With GW (G0W0 from PBE), we obtain for BaSnO3 in Pm-3m (at 8 GPa) a calculated lowest direct bandgap of 3.348 eV. In experiments on BaSnO3 (cubic perovskite, Pm-3m) at ambient pressure, the smallest direct gap is 3.57 eV (single crystal, 300 K, STEM-EELS).